formula, symmetry, case, method, remark, result, expt.
X1-lutetium oxyorthosilicate, -, -, r2SCAN, -, average volume per atom 12.1 A^3/atom, volume 12.04 Å³/atom (diffraction)
AgAl₀.₃₇₅Ga₀.₆₂₅Se₂, I4̄2d, random-alloy phase, r2SCAN, -, average nearest-neighbor distance d(Al–Se) 2.40 Å; average nearest-neighbor distance d(Ga–Se) 2.42 Å, -
bixbyite scandia, -, "fluorine diffusing interstitially, -1 charge state", r2SCAN, this method missed its lab check, barrier to long-range migration in 3D 2.09 eV, -
orthorhombic CaTiN₂ (010) surface, Pmmn, terminated by CaTiN₂ over CaTiN₂, r2SCAN, -, occupied surface-state level above the bulk VBM 0.11 eV; half the trace of the surface stress tensor (tensile positive) 1.3 N/m, -